Computed values

Task: estimate the hybrid DFT (HSE06) result for cubic Sc3Cu3Sb4 [I-43d].
Answer: calculated min. direct gap 0.67 eV

When MnAs (P63/mmc) is measured, the band gap is 0 eV (a metal, no gap).
Q: What does DFT (PBE) give for α-manganese arsenide?
A: The calculated band-gap energy is 0.00 eV.